DFT results

Formula  Symmetry  Case  experiment  Method  ΔEf [eV per atom]
hexagonal Al2CaO4  -  -  Al2CaO4 (P21/c): formation enthalpy -2327 kJ/mol (298 K)  r2SCAN  -3.31
OsTcTiSb  P4/nmm, No. 129  -  -  r2SCAN+rVV10  -0.36
Ni2SnP  Pnma  -  -  r2SCAN  -0.40
CsH  P-6m2, No. 187  -  CsH (cubic, Fm-3m): formation enthalpy -50 kJ/mol, or -0.259 eV/atom  r2SCAN+rVV10  -0.28
Sn2NaBr5  C2/c, No. 15  -  -  r2SCAN+rVV10  -1.06
rhombohedral MoSe2  -  -  MoSe2 (P63/mmc): formation enthalpy -234.2 kJ/mol, or -0.8091 eV/atom (powder, 298.15 K, fluorine-combustion calorimetry)  r2SCAN+D4  -0.76
Ca3AsCl3  Pm-3m  -  -  rev-vdW-DF2  -2.18
Cu4Li7Cl3  Cmmm, No. 65  no spin  -  optB86b-vdW  -0.80
β-Cu4BaS3  -  -  -  r2SCAN  -0.79
KLi3Nb4O12  R3  -  -  r2SCAN+rVV10  -2.80
ordered In0.5Al0.5N  Pna2_1, No. 33  -  -  r2SCAN  -0.85
YTc2Si2  I4/mmm  -  -  r2SCAN  -0.66
CsGeI3  Pmn21  -  -  r2SCAN+rVV10  -0.93
Pt2CuGa  Cmmm  -  -  r2SCAN  -0.48
CdPtBa  F-43m, No. 216  -  -  r2SCAN+rVV10  -0.49
YAgS2  Fd-3m  -  -  r2SCAN  -1.53